When GaAlCu2S4 (I-4) (biaxial ε∥ = -3%, (001) plane) is calculated with PBE, the volume is 18.5 Å³ per atom.

We ran BLYP on MgAl2CGe (P3m1) (at 4.5 GPa) and found that its volume is 15.7 Å³ per atom.

Experiment gives BiTe (P-3m1) a volume of 33.89 Å³/atom (diffraction). When BiTe (P63/mmc) (started as wurtzite) is calculated with GFN1-xTB (tight binding), the volume is 38.7 Å³ per atom.

When WNb3O8 (Immm) (at a pressure of 20 GPa) is calculated with PET-MAD-S 1.6 (machine-learned potential), the volume is 10.8 Å³ per atom.

We ran PBEsol on Hf5SiN8 (R-3m) and found that its volume is 12.2 Å³ per atom.

When AuSbSeTe (P3m1) is calculated with PBE, the volume is 26.3 Å³ per atom.

We ran PBEsol on Zr3Pb2BaO9 (Amm2) and found that its volume is 14.6 Å³ per atom.

We ran PBE on Al8Cu4Lu (I4/mmm) (biaxial ε∥ = +0.5%, (001) plane) and found that its volume is 15.3 Å³ per atom.